Relaxed structures from a DFT study of Y on Pb's site in PbZrO3 (Pbam)

They can include metastable forms and reference structures, such as a clean host or a free molecule. Learned potentials proposed many of the starting structures, and made any amorphous part.

A periodic cell (O48Pb15YZr16, net moment 1 μB), relaxed in HSE06 with forces of up to 0.12 eV/Å left:
80
Lattice="-5.9157 0 8.2202 5.9157 0 8.2202 0 11.8259 0" pbc="T T T"
O 0.313 2.675 1.99
O -0.017 8.861 2.027
Zr 1.432 4.42 2.092
Zr -1.371 7.381 2.057
O -0.078 5.78 2.246
O -0.007 0.005 2.605
Y 1.043 1.496 4.138
O -1.288 1.846 4.127
O 1.692 3.811 4.121
Pb -1.836 4.412 4.071
Pb 1.806 7.471 4.143
O -1.671 7.649 4.127
O 1.411 9.994 4.143
Pb -1.106 10.304 4.159
O 2.58 0.454 5.576
O -0.041 11.813 5.71
O 2.917 5.909 5.771
O -3.011 5.942 5.865
O -2.992 0.027 6.023
O -0.012 5.848 5.998
Zr 1.625 10.484 6.132
Zr 4.31 1.433 6.153
Zr -1.561 1.452 6.168
O 0.296 2.702 6.249
Zr 1.446 4.42 6.152
Zr -1.388 7.344 6.17
Zr -4.379 10.371 6.19
O -2.748 3.103 6.356
O 3.245 3.159 6.403
O -3.118 8.776 6.43
O 2.795 8.76 6.416
O -0.14 8.979 6.379
Pb 4.517 10.36 8
O -1.188 1.248 8.22
O 4.735 1.237 8.239
Pb -4.728 1.543 8.211
Pb -1.793 4.344 8.235
Pb 4.151 4.361 8.236
O 1.755 4.623 8.211
O 4.159 7.043 8.228
O -1.772 7.071 8.226
Pb -4.101 7.545 8.237
Pb 1.796 7.527 8.247
Pb -1.123 10.197 8.221
O -4.693 10.701 8.24
O 1.224 10.693 8.187
Pb 1.169 1.578 8.26
O -4.182 4.627 8.253
O 2.821 8.773 10.02
O -3.049 8.853 10.006
O -0.101 8.906 9.981
O 0.235 2.773 10.109
O -2.684 3.149 10.064
O 3.208 3.12 10.134
Zr -1.568 1.443 10.299
Zr 4.374 1.444 10.302
Zr 1.408 4.457 10.277
Zr -1.422 7.362 10.294
Zr -4.414 10.384 10.285
Zr 1.551 10.375 10.292
O 2.934 0.025 10.381
O -0.066 5.847 10.404
O -3.172 0.229 10.587
O 2.896 5.942 10.62
O -0.111 11.724 10.553
O -3.035 5.943 10.653
O -1.279 1.831 12.331
O 1.604 4.103 12.341
Pb 1.865 7.351 12.342
O -1.632 7.721 12.331
O 1.31 10.042 12.328
Pb -1.101 10.336 12.333
Pb 1.098 1.605 12.398
Pb -1.786 4.404 12.355
O -0.08 11.785 14.066
O -0.052 5.863 14.263
Zr 1.408 4.452 14.407
Zr -1.42 7.363 14.389
O 0.214 2.772 14.527
O -0.178 8.98 14.596
